[PBEsol+D3] Al6Ge5 (space group R-3c), Ga_Ge (6-fold site), 1 in 30: calculated widest gap near the Fermi level = 0.245 eV, calculated gap between filled and empty levels = 0.000 eV
[HSE06 hybrid DFT] Ga3Al5P2As6 (space group R3m), neutral As vacancy (site 3 of 6), 48-atom cell: calculated widest gap near the Fermi level = 0.487 eV, calculated gap between filled and empty levels = 0.000 eV
[r2SCAN+rVV10] YLuGe2O7 (space group C2), S_O (site 3 of 4), 1 in 21: calculated widest gap near the Fermi level = 4.243 eV, calculated gap between filled and empty levels = 4.243 eV
[HSE06 hybrid DFT] SnZnO2 (space group Pm), neutral V_O (next to 3 Sn and 1 Zn), 32-atom cell: calculated widest gap near the Fermi level = 0.944 eV, calculated gap between filled and empty levels = 0.944 eV
[B1WC] CsMg4P2As (space group P4/mmm), Si_As, 1 in 4: calculated widest gap near the Fermi level = 1.296 eV, calculated gap between filled and empty levels = 0.000 eV, net spin moment of the cell = 1 μB, largest spin moment on one atom = 0.145 μB
[evGW@r2SCAN] In3Ga3PAs5 (space group Cm): calculated widest gap near the Fermi level = 0.805 eV, calculated gap between filled and empty levels = 0.805 eV
[HSE06 hybrid DFT] GaBAs2 (space group I-42d), Be_Ga, 1 in 16: calculated widest gap near the Fermi level = 1.477 eV, calculated gap between filled and empty levels = 0.000 eV
[HSE06 hybrid DFT] In3Ga3P4As2 (space group Pmm2), neutral P_In (next to 2 As and 2 P), 24-atom cell: calculated widest gap near the Fermi level = 0.760 eV, calculated gap between filled and empty levels = 0.760 eV
[HSE06+D3(BJ)] HgAlSCl (space group P3m1), Ag substituting for Hg, 1 in 9: calculated widest gap near the Fermi level = 0.814 eV, calculated gap between filled and empty levels = 0.000 eV
[r2SCAN meta-GGA] lead hafnate (space group R3m), neutral V_O, 35-atom cell: calculated widest gap near the Fermi level = 1.644 eV, calculated gap between filled and empty levels = 1.356 eV; vs observed: undoped PbHfO3 (perovskite, Pbam): band gap = 3.4 eV (optical measurement)
[HSE06 hybrid DFT] ordered K0.25Li0.75TaO3 (space group Im-3), N_O, 1 in 24 (remark: doubtful): calculated widest gap near the Fermi level = 1.729 eV
[r2SCAN+rVV10] Sr4PbS5 (space group I4/mmm): calculated widest gap near the Fermi level = 1.689 eV, calculated gap between filled and empty levels = 1.689 eV
[r2SCAN+D3(BJ)] ordered HfS0.5Se1.5 (space group P3m1): calculated widest gap near the Fermi level = 0.803 eV, calculated gap between filled and empty levels = 0.803 eV; vs observed: HfS0.5Se1.5 (alloy, P-3m1): band gap = 1.35 eV (300 K, optical absorption edge)
[r2SCAN+rVV10] ordered MoS0.25Se0.25Te1.5 (space group P1), Nb_Mo (site 2 of 4), 1 in 16: calculated widest gap near the Fermi level = 0.348 eV, calculated gap between filled and empty levels = 0.000 eV
[r2SCAN0] rubidium hexabromotellurate (space group I4/m), I_Br (1-fold site), 1 in 24: calculated widest gap near the Fermi level = 3.476 eV, calculated gap between filled and empty levels = 3.476 eV; vs observed: undoped Rb2TeBr6 (Fm-3m): optical gap = 2.19 eV (optical)
[HSE06 hybrid DFT] Li2TiF6 (space group P42/mnm), O substituting for F (site 1 of 2), 4.17% O: calculated widest gap near the Fermi level = 3.605 eV, calculated gap between filled and empty levels = 3.605 eV, net spin moment of the cell = 1 μB, largest spin moment on one atom = 0.754 μB
[HISS] AgFeS2O8 (space group C2/m) (remark: not the ground state): calculated widest gap near the Fermi level = 3.234 eV, calculated gap between filled and empty levels = 3.234 eV, largest spin moment on one atom = 4.288 μB
[HSE06 hybrid DFT] ordered Ga0.25Al0.75Sb (space group Pmm2): calculated widest gap near the Fermi level = 1.387 eV, calculated gap between filled and empty levels = 1.387 eV
[rSCAN] rhombohedral strontium uranate, S_O (10-fold site), 6.25% S: calculated widest gap near the Fermi level = 1.897 eV, calculated gap between filled and empty levels = 1.897 eV
[HSE06 hybrid DFT] In5AlP5As (space group Pm), Zn_In (site 1 of 5), 1 in 20: calculated widest gap near the Fermi level = 1.462 eV, calculated gap between filled and empty levels = 0.000 eV
[DD-PBE0] ScIn4GaN6 (space group Cm): calculated widest gap near the Fermi level = 1.557 eV, calculated gap between filled and empty levels = 1.557 eV
[HSE06 hybrid DFT] Ac2SH4 (space group R-3m): calculated widest gap near the Fermi level = 3.507 eV, calculated gap between filled and empty levels = 3.507 eV
[HSE06 hybrid DFT] Ba5Bi2OSe (space group P4/mmm): calculated widest gap near the Fermi level = 1.066 eV, calculated gap between filled and empty levels = 1.066 eV
[HSE06 hybrid DFT] SnAl2O4 (space group Ama2), neutral Sn vacancy, 42-atom cell: calculated widest gap near the Fermi level = 2.733 eV, calculated gap between filled and empty levels = 1.966 eV